DFT results

compound  space group  case  method  remark  result  observed
Na3AuO2  R-3c  -  GGA-PBE  -  volume 17 Å³ per atom  Na3AuO2 (P42/mnm): volume = 17.97 Å³/atom (diffraction)
GeSi2C3  P63mc  on the lattice of SnSi2C3  r²SCAN  -  bulk modulus 129 GPa  -
monoclinic CoPtSi2  P21  -  r²SCAN+rVV10  -  density of states within about 0.2 eV of the Fermi level 0.381 states/eV per atom  -
Pb2SSe  Amm2  -  HSE06@PBE  -  calculated band gap 1.2 eV  PbS0.5Se0.5 (alloy, Fm-3m): band gap = 0.33 eV (300 K)
VCrCl6  -  sheet, -0.5% uniaxial strain in its plane, at right angles to a shortest lattice vector  GGA-PBE  -  largest spin moment on one atom 3.016 μB  -
MnFe4Pd5  P2/m  -  GGA-PBEsol  -  volume 13 Å³ per atom  -
orthorhombic HfMnZn  Ama2  at the lattice parameters of TaMnZn  r²SCAN  -  calculated band gap 0.0 eV  -
tetragonal Cu2OSe  P-4m2  [100], [001] shear strain component = +6.75%  DFT-LDA  -  density of states within about 0.2 eV of the Fermi level 0.439 states/eV per atom; mean Fermi velocity 4.576 10⁵ m/s  -
cubic NaBaSnBiO6  F-43m  -  TPSS  doubtful: it includes the strain energy of another functional's geometry  energy of formation -1.7 eV per atom  -
orthorhombic Ba10InAl10Pb  Pmm2  -  GGA-PBE  doubtful: it includes the strain energy of another functional's geometry  energy of formation -0.3 eV per atom  -
hexagonal YVTe4  P-6m2  P = 1.5 GPa  GGA-PBE  -  density 6.230 g/cm³; mean distance to the nearest neighbour 2.896 Å; mean distance from the V site to its 6 nearest neighbours 2.745 Å  -
trigonal AlWCN  P3m1  -  GGA-PBEsol  -  resistivity times mean free path, ρλ (in the basal plane) 21.76 10⁻¹⁶ Ω m²; resistivity times mean free path, ρλ (along c) 26.10 10⁻¹⁶ Ω m²  -
FeTaP2I2  P-6m2  +1.6% biaxial strain in the (0001) plane, other dimensions held  vdW-DF-cx  -  density of states within about 0.2 eV of the Fermi level 0.675 states/eV per atom; spin polarisation near the Fermi level -38.29 %; largest spin moment on one atom 1.404 μB  -
rhombohedral BiAuNAs  R3m  P = 3 GPa  r²SCAN  -  density of states at the Fermi level 0.514 states/eV per atom; mean Fermi velocity 4.078 10⁵ m/s  -
trigonal In3NPSb  P3m1  -  revPBE+D3(BJ)  -  calculated band gap 0.0 eV  -
Ge5C3  P-43m  +2% uniaxial strain along [001], other dimensions held  GGA-PBE  -  lowest optical phonon at the zone centre (negative if imaginary) 136.0 cm⁻¹  -
tetragonal PtGe3Se3Te  P4/mmm  uniaxial strain ∥ [110]: +1%  r²SCAN  -  lattice constant a 5.604 Å; lattice constant c 5.498 Å; density 7.476 g/cm³; mean distance to the nearest neighbour 2.749 Å; shortest distance from Pt to its first shell of neighbours 2.749 Å; longest distance from Pt to its first shell of neighbours 2.802 Å  -
CsCl-type ScAl  -  -  PET-OMat-S (machine-learned potential)  -  volume 19 Å³ per atom  -
rhombohedral InAlO3  R3m  (10-10) biaxial strain, ε = -1.5%  MACE-MPA-0 (machine-learned potential)  -  volume 11 Å³ per atom  -
monoclinic In5As4Sb  Cm  -  PBE+D3  -  energy of formation -0.2 eV per atom  -
hexagonal NbReS2Te2  P-6m2  -  rSCAN  -  density of states within about 0.2 eV of the Fermi level 0.978 states/eV per atom  -
cubic ZnTiO3 (zinc metatitanate)  Pm-3m  -  r²SCAN  doubtful  density of states within about 0.2 eV of the Fermi level 0.033 states/eV per atom  -
monoclinic La3Re2O10  C2/m  (001) biaxial strain, ε = -1.5%  LAK  -  net moment 0.1 μB per atom  -
rhombohedral In3AlPAs3  R3m  (0001)-plane biaxial strain: +1.5%, cell clamped out of plane  PET-OMat-S+D3(BJ) (machine-learned potential)  -  energy relative to the unstrained cell 5.013 meV/atom; mean in-plane stress, positive in tension 1.996 GPa  -
spinel MgGa2O4  Fd-3m  -1% biaxial strain in the (001) plane  GGA-PBEsol  -  volume 10 Å³ per atom  -
monoclinic SnSSe  P21/m  -  PBE+D3(BJ)  -  energy of formation -0.4 eV per atom  -
tetragonal NbNi9Ga2  P4/mmm  (001) biaxial strain, ε = +2%  GGA-PBEsol  -  volume 11 Å³ per atom  -
monoclinic Ta3VC4  P21/m  (001) biaxial strain, ε = -1%  GGA-PBEsol  -  longest distance from C to its first shell of neighbours 2.233 Å; strain normal to the (001) plane 0.705 %  -
cubic BaLaFe2O6  Fm-3m  uniaxial strain ∥ [111]: -2%  SevenNet-l3i5 (machine-learned potential)  -  energy relative to the unstrained cell 3.092 meV/atom; uniaxial stress, positive in tension -3.953 GPa  -
monoclinic NaW2S4  P2/m  -  MACE-MPA-0 (machine-learned potential)  -  volume 19 Å³ per atom  -
cubic Cu2S (copper(I) sulfide)  Pn-3m  (001) biaxial strain, ε = -3%  DFT-LDA  -  energy relative to the unstrained cell -0.050 meV/atom; mean in-plane stress, positive in tension -0.002 GPa  -
orthorhombic InBr (indium(I) bromide)  Cmcm  uniaxial strain ∥ [100]: +1%  GGA-PBE  -  calculated smallest direct gap 1.226 eV  unstrained InBr (Cmcm): smallest direct gap = 2.33 eV (2 K, polarised reflection)